According to MS1, TiNiSb [F-43m] has a computed band gap of 0.0 eV. At the ωB97X level, B₄PAs₂Sb [#25] (biaxial ε∥ = +0.5%, (100) plane) shows a computed min. direct gap of 5.999 eV. Experimentally, PVO4 (Cmcm) has a volume of 10.65 Å³/atom (diffraction). At the r2SCAN level, PVO₄ [#141] shows a V/N of 10 Å^3/atom. According to PBEsol+D3(BJ)-ATM, K4TeSe [P4/mmm] has a ΔEf of -1.1 eV per atom.